Simulation summary

- Zn2Ta2O7 (C2/m): vdW-DF2 volume 14.4 Å³ per atom
- CsCl-type CoSi (Pm-3m): GGA-PBEsol volume 10.4 Å³ per atom
- β-magnesium pyrophosphate, (001) biaxial strain, ε = +0.8%: MACE-MPA-0 (machine-learned potential) volume 11.1 Å³ per atom [experimental value: unstrained Mg2P2O7 (C2/m): volume = 10.69 Å³/atom (diffraction)]
- In3AlP2Sb2 (R3m), under uniaxial strain of -1% in the [11-20] direction: GGA-PBE volume 29.8 Å³ per atom
- bulk Janus 3R-MoSSe, external pressure of 4 GPa: LDA volume 17.0 Å³ per atom
- Cu4ICl3 (P-43m), (111) biaxial strain, ε = -3%: GGA-PBEsol volume 20.0 Å³ per atom
- Y2HfGeO7 (Cm), under uniaxial strain of -0.8% in the [010] direction: GGA-PBEsol volume 14.9 Å³ per atom
- InGaP2 (P3m1): GGA-PBEsol volume 22.7 Å³ per atom